compound & symmetry & case & method & remark & result & observed \\
\hline
rhombohedral ordered Hg$_{0.5}$Zn$_{0.5}$S$_{0.5}$Te$_{0.5}$ & R3m, #160 & +1% axial strain in the [11-20] direction & DFT-PBE & - & unit cell dimension c 42.80 angstrom; mass per unit volume 6.280 g/cm³; mean NN distance 2.567 angstrom; shortest Te–neighbor distance in the first coordination shell 2.666 angstrom; first-shell Te bond distance (max.) 2.811 angstrom; avg. transverse strain ε$_{T}$ -0.349 % & - \\
orthorhombic SrCo$_{2}$O$_{3}$ (strontium cobalt oxide) & Cmmm, #65 & (010) biaxial strain, ε = -1.6% & CHGNet 0.3.0 (machine-learned potential) & doubtful: it relaxed to a cell whose proportions differ from the given one's by over 8% & average volume per atom 13.6 Å^3/atom & - \\
SnO & Pmn21 & -2.4% biaxial strain in the (010) plane & rVV10 & - & average volume per atom 19.0 Å^3/atom & unstrained SnO (P4/nmm): volume = 17.46 Å³/atom (diffraction) \\
GeSi4 & R3m & - & PET-OMAD-S (machine-learned potential) & - & average volume per atom 20.5 Å^3/atom & - \\
tetragonal ordered Sr$_{0.5}$Ca$_{0.5}$CoO$_{2}$ & I4/mmm, #139 & +1.5% equibiaxial strain in (110), other strain components zero & DFT-PBE & - & magnetic moment per atom 0.54 μ_B/atom & - \\
AuAgB₂C₂ & P3̄m1 & - & rev-vdW-DF2 & - & unit-cell edge length a 2.756 angstrom; unit cell dimension c 10.14 angstrom; mass per unit volume 8.726 g/cm³; mean NN distance 1.969 angstrom; shortest Au–neighbor distance in the first coordination shell 2.756 angstrom; first-shell Au bond distance (max.) 2.756 angstrom & - \\
tetragonal NaVO$_{2}$S & P4/mmm, #123 & - & PET-OMat-S (machine-learned potential) & - & C$_{44}$ 44.83 GPa; VRH Poisson's ratio 0.236; polycrystalline longitudinal sound velocity 8.047 km s⁻¹; polycrystalline transverse sound velocity 4.730 km s⁻¹; θ$_{D}$ from the mean sound velocity 651.9 K & - \\
trigonal ordered Ga$_{0.5}$Al$_{0.5}$As & P3m1, #156 & - & GFN1-xTB (tight binding) & - & average volume per atom 22.8 Å^3/atom & - \\
trigonal CdGeNP & P3m1, #156 & - & DFT (LDA) & doubtful: the gap is so narrow that the bands may be inverted & electron band mass 0.05 m₀ & - \\
body-centered cubic W & - & - & DFT-PBE & - & density of electronic states g(E) within roughly 0.2 eV on either side of the Fermi level 0.459 states/eV per atom; mean carrier speed at the Fermi energy 8.018 10⁵ m/s; ħω_p (directional average) 7.448 eV; ρ × λ (directional average) 8.515 10⁻¹⁶ Ω m² & plasma energy = 7 eV (infrared surface-wave interferometry); W (Im-3m): product of resistivity and mean free path = 10.1 10⁻¹⁶ Ω m² (film, by Fuchs' model, Fuchs-Sondheimer fit of resistivity against thickness) \\
SnGe & P63/mmc & - & WC & - & B$_{0}$ 54 GPa & - \\
InGaSe2 & I222 & - & DFT-PBEsol & - & average volume per atom 24.3 Å^3/atom & - \\
orthorhombic ZrVSiGe & Pmm2, #25 & in the ZrTiSiGe lattice & DFT-PBEsol & - & mean NN distance 2.626 angstrom; average V-site bond length (10 nearest neighbors) 2.764 angstrom & - \\
CsOs2O6 & Fd-3m & at 12 GPa & DFT-PBEsol & - & density of electronic states g(E) within roughly 0.4 eV on either side of the Fermi level 0.549 states/eV per atom & - \\
tetragonal W-Ta compound W$_{7}$Ta & P-4m2, #115 & - & DFT-PBE & - & average volume per atom 16.5 Å^3/atom & - \\
trigonal MgCdZnO$_{3}$ (magnesium cadmium zinc oxide) & P3m1, #156 & (11-20) biaxial strain, ε = +2% & DFT (r2SCAN) & - & average volume per atom 11.0 Å^3/atom & - \\